Relaxed structures from a DFT study of Se on O's site in LiTaO3 (R3c)

They can include metastable forms and reference structures, such as a clean host or a free molecule. Learned potentials proposed many of the starting structures, and made any amorphous part.

A periodic cell (Li16O47SeTa16), relaxed in r2SCAN with forces of up to 0.42 eV/Å left:
80
Lattice="5.1374 -8.8982 0 -5.1374 -8.8982 0 -5.1374 -2.9661 -9.201" pbc="T T T"
Li -5.128 -11.866 -9.184
Li -2.582 -16.306 -9.148
Li -2.547 -7.437 -9.118
Ta -5.138 -14.831 -8.489
Ta -7.685 -10.387 -8.5
Ta -2.529 -10.415 -8.468
Ta -5.135 -6.018 -8.517
O -1.511 -11.82 -7.678
O -1.926 -8.799 -7.593
O -4.369 -4.474 -7.629
O -4.167 -19.558 -7.549
O -4.122 -16.174 -7.537
O -6.764 -15.047 -7.509
O -1.636 -15.049 -7.526
O -4.482 -13.31 -7.534
O -6.671 -11.723 -7.545
O -4.168 -10.599 -7.485
O -7.049 -8.869 -7.499
O -4.127 -7.266 -7.519
Li -5.057 -17.85 -7.058
Li -7.609 -13.402 -6.876
Li -2.572 -13.368 -6.893
Li -5.094 -8.893 -6.835
Ta 0.113 -12.115 -6.301
Ta -2.592 -16.326 -6.182
Ta -5.159 -11.877 -6.207
Ta -2.515 -7.427 -6.139
O -0.978 -13.318 -5.273
Se -1.077 -10.308 -5.293
O -3.575 -17.624 -5.186
O -3.224 -14.802 -5.218
O -6.164 -13.192 -5.235
O -3.536 -12.181 -5.233
O -5.731 -10.345 -5.193
O -3.634 -8.67 -5.206
O -6.083 -7.61 -5.197
O -3.22 -5.864 -5.241
O -3.466 -3.176 -5.234
O -0.932 -7.456 -5.1
Li -5.109 -14.745 -4.555
Li 2.533 -10.395 -4.568
Li -5.106 -5.965 -4.556
Li -3.17 -10.503 -4.468
Ta -2.554 -13.374 -3.888
Ta -5.193 -8.826 -3.862
Ta -2.551 -4.468 -3.873
Ta 0.05 -8.794 -3.757
O -1.664 -17.967 -2.892
O -1.548 -14.676 -2.909
O -4.202 -13.523 -2.913
O 0.924 -13.534 -2.924
O -1.963 -11.83 -2.91
O -4.135 -10.164 -2.912
O 1.016 -10.189 -2.894
O -4.47 -7.334 -2.916
O 0.76 -7.248 -2.899
O -1.554 -5.758 -2.898
O -1.931 -2.901 -2.94
O -1.547 -9.003 -2.731
Li -5.128 -11.822 -2.28
Li 0 -11.827 -2.337
Li -2.56 -7.389 -2.232
Li 2.614 -7.383 -2.184
Ta 0.014 -14.805 -1.578
Ta -2.561 -10.384 -1.572
Ta 2.581 -10.39 -1.563
Ta 0.046 -5.918 -1.567
O -3.57 -11.729 -0.651
O -0.99 -16.137 -0.637
O -0.639 -13.295 -0.619
O 1.578 -11.71 -0.613
O -0.92 -10.606 -0.6
O -3.212 -8.849 -0.62
O 1.922 -8.836 -0.63
O -0.967 -7.238 -0.614
O -3.478 -6.128 -0.604
O 1.659 -6.135 -0.591
O -0.672 -4.389 -0.638
O -0.906 -1.702 -0.647
Li -5.138 -8.905 -0.025

A periodic cell (Li16O47SeTa16, charge +2), relaxed in r2SCAN with forces of up to 0.43 eV/Å left:
80
Lattice="5.1374 -8.8982 0 -5.1374 -8.8982 0 -5.1374 -2.9661 -9.201" pbc="T T T"
Li -2.604 -16.294 -9.167
Li -5.202 -11.902 -9.179
Ta -2.581 -10.578 -8.56
Ta -5.128 -14.828 -8.512
Ta -7.682 -10.364 -8.507
Ta -5.126 -6.041 -8.544
O -1.489 -11.893 -7.74
O -4.056 -16.127 -7.584
O -6.684 -11.717 -7.565
O -4.056 -7.312 -7.562
O -4.298 -4.514 -7.632
O -4.182 -19.544 -7.531
O -6.76 -15.19 -7.526
O -1.584 -15.033 -7.498
O -4.533 -13.31 -7.538
O -4.15 -10.611 -7.464
O -7.047 -8.869 -7.487
Li -4.865 -17.779 -7.058
O -1.666 -9.215 -7.055
Li -7.53 -13.422 -6.959
Li -2.598 -13.373 -6.879
Li -5.085 -8.914 -6.846
Ta 0.168 -12.152 -6.394
Ta -2.565 -16.298 -6.19
Ta -5.201 -11.856 -6.202
Ta -2.594 -7.35 -6.092
Se -1.305 -10.235 -5.525
O -3.656 -17.596 -5.27
O -6.227 -13.201 -5.273
O -0.981 -13.182 -5.265
O -3.202 -14.776 -5.218
O -3.602 -12.199 -5.215
O -5.768 -10.331 -5.191
O -3.659 -8.664 -5.193
O -6.092 -7.582 -5.179
O -3.279 -5.849 -5.198
O -3.52 -3.146 -5.205
O -0.972 -7.455 -5.069
Li -5.122 -14.7 -4.595
Li 2.481 -10.348 -4.636
Li -0.032 -14.805 -4.492
Li -3.253 -10.558 -4.398
Ta -2.568 -13.348 -3.891
Ta -5.213 -8.808 -3.856
Ta -2.547 -4.448 -3.854
Ta 0.03 -8.725 -3.8
O -1.951 -11.721 -3.042
O 0.979 -10.191 -2.998
O -1.701 -17.942 -2.882
O -1.53 -14.637 -2.931
O -4.171 -13.531 -2.861
O 0.937 -13.526 -2.901
O -4.185 -10.147 -2.889
O -4.496 -7.332 -2.888
O 0.783 -7.279 -2.858
O -1.523 -5.727 -2.892
O -1.901 -2.889 -2.945
O -1.56 -9.008 -2.792
Li -2.48 -16.238 -2.263
Li -5.106 -11.824 -2.283
Li -0.018 -11.818 -2.336
Li -2.562 -7.371 -2.256
Ta 0.018 -14.783 -1.574
Ta 2.574 -10.43 -1.636
Ta -2.571 -10.343 -1.597
Ta 0.065 -5.925 -1.533
O -3.591 -11.716 -0.698
O 1.53 -11.704 -0.671
O -1.032 -16.098 -0.609
O -0.677 -13.291 -0.628
O -0.962 -10.612 -0.599
O 1.87 -8.88 -0.618
O -3.217 -8.823 -0.638
O -0.971 -7.242 -0.613
O -3.489 -6.113 -0.588
O -0.677 -4.414 -0.611
O -0.951 -1.735 -0.642
O 1.676 -6.111 -0.489
Li -5.155 -8.899 -0.129
Li -2.568 -13.248 -0.037

A periodic cell (Li16O47SeTa16, charge +4), relaxed in r2SCAN with forces of up to 0.29 eV/Å left:
80
Lattice="5.1374 -8.8982 0 -5.1374 -8.8982 0 -5.1374 -2.9661 -9.201" pbc="T T T"
Li -7.666 -16.35 -9.191
Li -5.112 -11.875 -9.102
Ta -5.13 -6.036 -8.561
Ta -5.153 -14.741 -8.47
Ta -7.573 -10.378 -8.537
Ta -2.615 -10.424 -8.453
Li -5.279 -17.461 -8.344
O -4.067 -16.079 -7.562
O -4.483 -13.262 -7.485
O -6.681 -11.723 -7.497
O -4.229 -10.593 -7.457
O -7.105 -8.857 -7.473
O -1.984 -8.834 -7.534
O -4.169 -7.279 -7.458
O -4.344 -4.538 -7.492
O -4.115 -19.607 -7.351
O -6.726 -15.089 -7.428
O -1.604 -14.933 -7.429
O -1.502 -11.637 -7.366
Li -7.555 -13.407 -6.842
Li -2.633 -13.234 -6.826
Li -5.166 -8.935 -6.813
Ta -2.503 -16.168 -6.274
Ta 0.082 -12.24 -6.271
Se 0.13 -9.457 -6.268
Ta -2.637 -7.467 -6.172
Ta -5.167 -11.854 -6.145
O -3.646 -17.765 -5.233
O -3.271 -14.83 -5.152
O -1.023 -13.264 -5.159
O -6.174 -13.193 -5.196
O -3.51 -12.108 -5.175
O -5.812 -10.345 -5.161
O -3.609 -8.771 -5.183
O -6.119 -7.647 -5.182
O -3.177 -5.932 -5.167
O -0.917 -7.833 -5.137
O -3.553 -3.203 -5.119
Li -5.193 -14.847 -4.821
Li -5.122 -6.01 -4.543
Li -2.577 -1.572 -4.496
Li -2.828 -10.425 -4.403
Ta -5.206 -8.908 -3.863
Ta -2.616 -13.348 -3.841
Ta -2.542 -4.482 -3.839
Ta 0.019 -8.783 -3.59
O -1.683 -18.004 -2.867
O -1.611 -14.675 -2.87
O 0.935 -13.566 -2.877
O -1.948 -11.793 -2.927
O -4.143 -10.194 -2.873
O 0.971 -10.247 -2.894
O -4.516 -7.368 -2.912
O -1.549 -5.821 -2.875
O -1.92 -2.931 -2.878
O -4.241 -13.513 -2.82
O -1.658 -9.107 -2.844
O 0.766 -7.338 -2.774
Li -5.147 -11.799 -2.405
Li -0.007 -11.883 -2.258
Li -2.62 -7.419 -2.32
Li 2.641 -7.415 -2.145
Ta -0.023 -14.83 -1.67
Ta -2.606 -10.404 -1.53
Ta 2.589 -10.42 -1.543
Ta 0.015 -5.857 -1.548
O -0.613 -13.317 -0.567
O -3.582 -11.776 -0.596
O 1.549 -11.693 -0.607
O -0.946 -10.573 -0.581
O -3.231 -8.878 -0.556
O 1.953 -8.866 -0.557
O -0.987 -7.273 -0.601
O -0.904 -1.695 -0.559
O -1.019 -16.089 -0.543
O -3.601 -6.189 -0.49
O 1.596 -6.132 -0.524
O -0.763 -4.436 -0.524
Li -5.155 -8.847 -0.233
Li 2.42 -13.37 -0.042

A periodic cell (Li16O47SeTa16, charge +1, atomic moments summing to 0.7 μB), relaxed in r2SCAN with forces of up to 0.46 eV/Å left:
80
Lattice="5.1374 -8.8982 0 -5.1374 -8.8982 0 -5.1374 -2.9661 -9.201" pbc="T T T"
Li -2.605 -16.305 -9.161
Li -5.14 -11.876 -9.197
Li -2.554 -7.388 -9.139
Ta -5.141 -14.825 -8.505
Ta -7.7 -10.38 -8.495
Ta -2.535 -10.434 -8.462
Ta -5.138 -6.033 -8.543
O -1.491 -11.826 -7.671
O -4.097 -16.151 -7.554
O -4.095 -7.282 -7.552
O -4.318 -4.503 -7.643
O -4.195 -19.53 -7.506
O -6.762 -15.096 -7.518
O -1.61 -15.043 -7.512
O -4.501 -13.307 -7.546
O -6.699 -11.727 -7.542
O -4.17 -10.614 -7.481
O -7.052 -8.876 -7.487
O -1.856 -8.92 -7.442
Li -5.037 -17.786 -7.08
Li -7.571 -13.433 -6.885
Li -2.587 -13.359 -6.884
Li -5.095 -8.909 -6.841
Ta 0.157 -12.166 -6.367
Ta -2.589 -16.323 -6.191
Ta -5.185 -11.882 -6.218
Ta -2.552 -7.415 -6.139
O -0.966 -13.263 -5.276
O -6.186 -13.208 -5.251
O -3.612 -17.621 -5.213
O -3.214 -14.799 -5.212
O -3.561 -12.212 -5.245
O -5.719 -10.352 -5.186
Se -1.168 -10.369 -5.223
O -3.653 -8.671 -5.218
O -6.089 -7.601 -5.194
O -3.225 -5.869 -5.226
O -3.487 -3.174 -5.221
O -0.939 -7.528 -5.109
Li -5.131 -14.742 -4.582
Li 2.52 -10.389 -4.575
Li 0.019 -14.838 -4.53
Li -3.328 -10.509 -4.538
Ta -2.572 -13.372 -3.887
Ta -5.212 -8.804 -3.859
Ta -2.544 -4.462 -3.856
Ta 0.068 -8.741 -3.746
O -1.93 -11.781 -2.981
O -1.682 -17.964 -2.894
O -1.54 -14.66 -2.92
O -4.185 -13.513 -2.882
O 0.934 -13.539 -2.909
O 1.004 -10.191 -2.927
O -4.141 -10.144 -2.917
O -4.475 -7.33 -2.908
O 0.795 -7.24 -2.867
O -1.527 -5.757 -2.902
O -1.92 -2.898 -2.941
O -1.526 -8.98 -2.726
Li -5.123 -11.808 -2.292
Li 0.005 -11.833 -2.315
Li -2.493 -16.27 -2.171
Li -2.561 -7.372 -2.245
Ta 0.006 -14.798 -1.574
Ta -2.566 -10.363 -1.596
Ta 2.569 -10.395 -1.573
Ta 0.05 -5.917 -1.537
O -3.578 -11.72 -0.689
O -1.013 -16.134 -0.642
O -0.661 -13.297 -0.618
O 1.559 -11.715 -0.636
O -0.937 -10.611 -0.606
O -3.217 -8.842 -0.617
O 1.918 -8.849 -0.62
O -0.974 -7.228 -0.594
O -3.494 -6.129 -0.587
O -0.687 -4.393 -0.631
O -0.921 -1.707 -0.639
O 1.659 -6.116 -0.539
Li -5.16 -8.9 -0.099

A periodic cell (Li16O47SeTa16, charge +3, atomic moments summing to 0.8 μB), relaxed in r2SCAN with forces of up to 0.22 eV/Å left:
80
Lattice="5.1374 -8.8982 0 -5.1374 -8.8982 0 -5.1374 -2.9661 -9.201" pbc="T T T"
Li -2.624 -16.295 -9.157
Li -5.221 -11.923 -9.181
Ta -2.651 -10.529 -8.617
Ta -5.13 -14.828 -8.512
Ta -7.665 -10.357 -8.52
Ta -5.146 -6.041 -8.545
O -4.057 -16.124 -7.58
O -1.515 -11.808 -7.621
O -6.693 -11.715 -7.557
O -4.071 -7.302 -7.55
O -4.29 -4.521 -7.591
O -4.179 -19.542 -7.533
O -6.758 -15.188 -7.511
O -1.586 -15.026 -7.479
O -4.543 -13.303 -7.543
O -4.173 -10.594 -7.474
O -7.045 -8.864 -7.488
Li -4.883 -17.766 -7.11
O -1.712 -9.175 -7.122
Li -7.497 -13.432 -6.972
Li -2.613 -13.364 -6.867
Li -5.1 -8.912 -6.829
Ta 0.234 -12.123 -6.387
Ta -2.571 -16.304 -6.197
Ta -5.207 -11.856 -6.202
Ta -2.628 -7.334 -6.099
Se -1.464 -10.276 -5.703
O -3.674 -17.627 -5.278
O -6.216 -13.206 -5.263
O -3.202 -14.788 -5.212
O -0.967 -13.1 -5.246
O -3.594 -12.202 -5.23
O -5.753 -10.334 -5.18
O -3.665 -8.653 -5.187
O -6.104 -7.589 -5.174
O -3.274 -5.837 -5.191
O -3.478 -3.122 -5.181
O -0.981 -7.571 -5.093
Li -2.615 -19.231 -4.628
Li -5.134 -14.729 -4.643
Li -0.036 -14.791 -4.492
Li -3.294 -10.572 -4.371
Ta -2.564 -13.35 -3.9
Ta -5.219 -8.804 -3.845
Ta 0.078 -8.73 -3.786
Ta -2.544 -4.44 -3.848
O -1.985 -11.728 -3.031
O 0.995 -10.213 -2.985
O -1.711 -17.949 -2.879
O -1.517 -14.628 -2.942
O -4.176 -13.551 -2.865
O 0.952 -13.524 -2.889
O -4.205 -10.138 -2.863
O -1.565 -9.071 -2.873
O -4.497 -7.325 -2.885
O -1.519 -5.752 -2.902
O -1.872 -2.905 -2.912
O 0.784 -7.315 -2.831
Li -2.457 -16.231 -2.302
Li -5.083 -11.821 -2.284
Li -0.033 -11.826 -2.341
Li -2.565 -7.407 -2.297
Ta 0.017 -14.786 -1.567
Ta 2.587 -10.451 -1.634
Ta -2.576 -10.351 -1.605
Ta 0.027 -5.899 -1.557
O -3.609 -11.705 -0.685
O 1.537 -11.705 -0.66
O -3.193 -8.812 -0.653
O -1.044 -16.106 -0.616
O -0.679 -13.291 -0.622
O -0.965 -10.619 -0.605
O 1.862 -8.892 -0.605
O -0.966 -7.247 -0.62
O -3.493 -6.11 -0.576
O -0.695 -4.41 -0.603
O -0.957 -1.699 -0.587
O 1.663 -6.094 -0.504
Li -5.131 -8.864 -0.176
Li -2.566 -13.237 -0.053

A periodic cell (Li16O47SeTa16, charge +4), relaxed in r2SCAN with forces of up to 0.28 eV/Å left:
80
Lattice="5.1374 -8.8982 0 -5.1374 -8.8982 0 -5.1374 -2.9661 -9.201" pbc="T T T"
Li -7.661 -16.272 -9.166
Li -2.677 -16.313 -9.175
Li -5.125 -11.898 -9.169
Ta -5.167 -6.044 -8.573
Ta -7.669 -10.362 -8.516
Ta -2.616 -10.346 -8.5
Ta -5.148 -14.804 -8.433
O -4.282 -4.504 -7.577
O -4.078 -16.097 -7.515
O -6.77 -15.093 -7.481
O -1.578 -14.964 -7.456
O -4.555 -13.276 -7.482
O -6.768 -11.698 -7.492
O -1.622 -11.744 -7.472
O -4.247 -10.584 -7.514
O -1.91 -8.905 -7.465
O -7.051 -8.831 -7.504
O -4.129 -7.284 -7.535
O -4.239 -19.403 -7.447
Li -5.112 -17.659 -7.024
Li -7.532 -13.439 -6.869
Li -2.695 -13.35 -6.876
Li -5.139 -8.905 -6.873
Ta 0.068 -12.021 -6.695
Ta -2.525 -16.328 -6.207
Ta -5.181 -11.789 -6.185
Ta -2.64 -7.444 -6.186
O -3.621 -17.595 -5.231
O -3.2 -14.739 -5.247
O -6.242 -13.138 -5.246
O -3.567 -12.087 -5.204
O -5.834 -10.288 -5.208
O -3.597 -8.761 -5.205
O -0.923 -7.672 -5.232
O -6.059 -7.562 -5.182
O -3.202 -5.887 -5.211
O -0.909 -12.988 -5.135
O 1.427 -11.967 -5.097
Li -5.182 -14.759 -5.016
Li -2.566 -19.214 -4.557
Li 0.019 -14.797 -4.501
Li -2.852 -10.408 -4.43
Se -0.117 -11.525 -4.08
Ta -2.722 -13.414 -3.873
Ta -5.175 -8.86 -3.894
Ta 0.052 -8.623 -3.83
Ta -2.49 -4.534 -3.822
O -2.064 -11.754 -3.024
O 1.057 -10.099 -2.99
O -1.572 -14.597 -2.91
O 1.007 -13.673 -2.85
O -4.284 -13.503 -2.851
O -4.158 -10.141 -2.869
O -1.567 -9.123 -2.944
O -1.526 -5.853 -2.896
O -1.969 -2.934 -2.905
O -1.628 -17.991 -2.85
O -4.526 -7.399 -2.838
O 0.782 -7.267 -2.836
Li -5.149 -11.774 -2.359
Li -2.605 -7.454 -2.29
Li -2.473 -16.298 -2.225
Li 0.172 -12.09 -1.85
Ta -2.55 -10.386 -1.57
Ta -0.016 -14.839 -1.549
Ta 2.581 -10.379 -1.549
Ta -0.004 -5.913 -1.527
Li -5.123 -8.888 -0.942
O -3.579 -11.718 -0.651
O -1.053 -16.171 -0.623
O -0.628 -13.296 -0.589
O 1.551 -11.692 -0.609
O -0.909 -10.624 -0.627
O 1.91 -8.856 -0.593
O -3.186 -8.831 -0.635
O -0.988 -7.257 -0.581
O -0.742 -4.415 -0.585
O -0.91 -1.687 -0.604
O -3.522 -6.148 -0.549
O 1.63 -6.09 -0.547

A periodic cell (Li16O47SeTa16, charge +2), relaxed in r2SCAN with forces of up to 0.24 eV/Å left:
80
Lattice="5.1374 -8.8982 0 -5.1374 -8.8982 0 -5.1374 -2.9661 -9.201" pbc="T T T"
Li -2.595 -16.279 -9.172
Ta -2.595 -10.574 -8.566
Ta -5.126 -14.799 -8.513
Ta -7.664 -10.364 -8.514
Ta -5.133 -6.04 -8.544
Li -5.009 -17.808 -7.755
O -1.501 -11.881 -7.732
O -4.179 -19.548 -7.559
O -4.07 -16.127 -7.579
O -6.679 -11.717 -7.563
O -4.046 -7.289 -7.566
O -4.305 -4.496 -7.636
O -6.755 -15.153 -7.514
O -1.581 -15.036 -7.506
O -4.514 -13.292 -7.536
O -4.156 -10.586 -7.463
O -7.042 -8.868 -7.486
O -1.659 -9.176 -7.076
Li -7.541 -13.408 -6.953
Li -2.587 -13.382 -6.869
Li -5.078 -8.879 -6.85
Ta 0.165 -12.126 -6.395
Ta -2.604 -16.32 -6.195
Ta -5.192 -11.843 -6.205
Ta -2.573 -7.327 -6.088
Se -1.262 -10.192 -5.571
O -6.214 -13.182 -5.262
O -0.977 -13.169 -5.272
O -3.599 -17.591 -5.192
O -3.193 -14.767 -5.231
O -3.586 -12.177 -5.221
O -5.755 -10.322 -5.188
O -3.652 -8.638 -5.203
O -6.092 -7.581 -5.193
O -3.28 -5.827 -5.204
O -3.516 -3.133 -5.213
O -0.974 -7.421 -5.045
Li -0.043 -14.802 -4.558
Li -5.111 -14.688 -4.586
Li 2.491 -10.353 -4.637
Li -3.242 -10.498 -4.476
Ta -2.563 -13.328 -3.907
Ta -5.215 -8.792 -3.871
Ta -2.55 -4.437 -3.863
Ta 0.05 -8.71 -3.799
O -1.929 -11.731 -3.029
O 0.983 -10.18 -2.978
O -1.901 -2.873 -2.954
O -1.682 -17.926 -2.867
O -1.533 -14.63 -2.933
O -4.173 -13.517 -2.878
O 0.936 -13.497 -2.891
O -4.163 -10.135 -2.915
O -4.484 -7.319 -2.891
O 0.778 -7.252 -2.857
O -1.538 -5.708 -2.883
O -1.548 -9.011 -2.798
Li -2.494 -16.232 -2.285
Li -5.094 -11.803 -2.287
Li -0.013 -11.787 -2.34
Li -2.546 -7.375 -2.262
Ta 0.012 -14.773 -1.609
Ta 2.586 -10.427 -1.644
Ta -2.577 -10.341 -1.623
Ta 0.072 -5.905 -1.546
O -3.594 -11.702 -0.709
O 1.541 -11.691 -0.663
O -1.014 -16.069 -0.572
O -0.663 -13.315 -0.575
O -0.958 -10.619 -0.608
O 1.867 -8.865 -0.632
O -3.197 -8.818 -0.65
O -0.974 -7.226 -0.624
O -3.52 -6.102 -0.551
O -0.677 -4.399 -0.62
O -0.945 -1.716 -0.644
O 1.673 -6.095 -0.497
Li -5.137 -8.894 -0.143
Li -2.575 -13.238 -0.039
Li -0.071 -8.931 -0.027

A periodic cell (Li16O47SeTa16, charge +2), relaxed in r2SCAN with forces of up to 0.25 eV/Å left:
80
Lattice="5.1374 -8.8982 0 -5.1374 -8.8982 0 -5.1374 -2.9661 -9.201" pbc="T T T"
Li -7.702 -16.253 -9.187
Ta -5.13 -6.027 -8.56
Ta -5.151 -14.828 -8.52
Ta -7.737 -10.359 -8.454
Ta -2.534 -10.399 -8.426
O -4.089 -16.144 -7.553
O -4.51 -13.297 -7.581
O -1.474 -11.783 -7.598
O -4.07 -7.269 -7.576
O -4.315 -4.5 -7.611
O -6.749 -15.092 -7.506
O -1.595 -15.064 -7.509
O -6.731 -11.737 -7.545
O -4.167 -10.607 -7.457
O -4.213 -19.492 -7.421
O -7.029 -8.889 -7.45
O -1.843 -8.944 -7.378
Li -5.057 -17.739 -6.973
Li -2.59 -13.335 -6.967
Li -7.6 -13.452 -6.868
Li -5.071 -8.906 -6.856
Ta 0.128 -12.173 -6.347
Ta -5.22 -11.916 -6.25
Ta -2.581 -16.359 -6.223
Ta -2.556 -7.421 -6.152
O -0.969 -13.358 -5.331
O -6.192 -13.224 -5.254
O -3.574 -12.26 -5.282
O -3.642 -17.642 -5.228
O -3.261 -14.842 -5.191
O -5.668 -10.373 -5.177
O -3.695 -8.632 -5.249
O -6.12 -7.599 -5.16
O -3.188 -5.879 -5.208
O -3.507 -3.184 -5.195
O -0.928 -7.644 -5.121
Se -1.292 -10.62 -4.829
Li -3.551 -10.459 -4.809
Li 2.514 -10.4 -4.556
Li -0.072 -5.896 -4.603
Li -5.082 -5.942 -4.535
Ta -2.612 -13.473 -3.988
Ta -5.213 -8.789 -3.848
Ta -2.538 -4.441 -3.847
Ta 0.098 -8.719 -3.719
O -1.693 -11.657 -3.308
O -4.064 -10.146 -2.979
O -1.664 -17.959 -2.875
O -1.533 -14.627 -2.911
O 0.961 -13.553 -2.885
O 1.038 -10.167 -2.899
O -4.467 -7.333 -2.886
O -1.482 -5.74 -2.908
O -1.902 -2.887 -2.929
O -4.115 -13.478 -2.848
O 0.816 -7.223 -2.837
O -1.49 -8.907 -2.641
Li -5.085 -11.793 -2.318
Li 0.086 -11.827 -2.274
Li -2.542 -7.298 -2.254
Li 2.653 -7.368 -2.132
Ta 0.001 -14.8 -1.564
Ta 2.583 -10.378 -1.552
Ta -2.589 -10.262 -1.594
Ta 0.052 -5.918 -1.517
O -3.551 -11.694 -0.731
O -0.946 -10.639 -0.651
O -1.013 -16.125 -0.622
O -0.668 -13.287 -0.628
O 1.567 -11.713 -0.639
O -3.255 -8.839 -0.576
O 1.942 -8.847 -0.587
O -0.991 -7.191 -0.554
O -3.498 -6.132 -0.556
O -0.679 -4.375 -0.638
O -0.898 -1.683 -0.612
O 1.663 -6.109 -0.509
Li -0.065 -17.777 -0.081
Li 2.539 -13.318 -0.008
Li -0.001 -8.908 -0.045

A periodic cell (Li16O47SeTa16, charge +1, atomic moments summing to 0.7 μB), relaxed in r2SCAN with forces of up to 0.56 eV/Å left:
80
Lattice="5.1374 -8.8982 0 -5.1374 -8.8982 0 -5.1374 -2.9661 -9.201" pbc="T T T"
Li -5.149 -11.878 -9.189
Li -2.602 -16.299 -9.148
Li -2.567 -7.396 -9.128
Ta -5.146 -14.81 -8.489
Ta -2.565 -10.457 -8.471
Ta -7.683 -10.391 -8.495
Ta -5.148 -6.038 -8.525
O -1.509 -11.83 -7.672
Li -5.087 -17.823 -7.568
O -4.326 -4.502 -7.643
O -4.195 -19.549 -7.528
O -4.109 -16.154 -7.544
O -6.764 -15.088 -7.5
O -1.619 -15.05 -7.507
O -4.5 -13.304 -7.524
O -6.698 -11.735 -7.533
O -4.192 -10.61 -7.473
O -7.06 -8.881 -7.476
O -1.889 -8.915 -7.456
O -4.106 -7.28 -7.54
Li -7.583 -13.437 -6.874
Li -2.587 -13.379 -6.873
Li -5.103 -8.893 -6.826
Ta 0.155 -12.163 -6.371
Ta -2.612 -16.341 -6.174
Ta -5.188 -11.872 -6.194
Ta -2.545 -7.418 -6.127
O -0.977 -13.246 -5.27
Se -1.138 -10.324 -5.285
O -3.586 -17.618 -5.155
O -3.216 -14.789 -5.216
O -6.188 -13.201 -5.23
O -3.566 -12.185 -5.224
O -5.751 -10.345 -5.177
O -3.655 -8.671 -5.205
O -6.095 -7.598 -5.187
O -3.235 -5.865 -5.222
O -3.493 -3.175 -5.223
O -0.956 -7.501 -5.073
Li -5.126 -14.739 -4.58
Li 2.508 -10.388 -4.569
Li -5.125 -5.949 -4.554
Li -3.247 -10.506 -4.466
Ta -2.579 -13.368 -3.89
Ta -5.217 -8.809 -3.858
Ta -2.556 -4.468 -3.855
Ta 0.063 -8.743 -3.739
O -1.944 -11.777 -2.981
O -1.683 -17.96 -2.877
O -1.556 -14.658 -2.909
O -4.199 -13.517 -2.885
O 0.919 -13.528 -2.902
O 0.991 -10.196 -2.915
O -4.159 -10.149 -2.9
O -4.481 -7.332 -2.898
O 0.782 -7.238 -2.861
O -1.551 -5.757 -2.885
O -1.936 -2.9 -2.932
O -1.541 -9.003 -2.738
Li -5.135 -11.813 -2.282
Li -0.011 -11.819 -2.312
Li -2.565 -7.392 -2.252
Li 2.628 -7.372 -2.179
Ta 0.001 -14.795 -1.585
Ta -2.579 -10.372 -1.585
Ta 2.567 -10.401 -1.571
Ta 0.042 -5.912 -1.541
O -3.582 -11.732 -0.678
O -1.01 -16.117 -0.61
O -0.661 -13.317 -0.579
O 1.55 -11.71 -0.624
O -0.942 -10.617 -0.6
O -3.214 -8.841 -0.619
O 1.901 -8.845 -0.623
O -0.985 -7.231 -0.597
O -0.696 -4.39 -0.629
O -0.929 -1.708 -0.63
O -3.522 -6.124 -0.549
O 1.645 -6.117 -0.539
Li -5.159 -8.901 -0.098
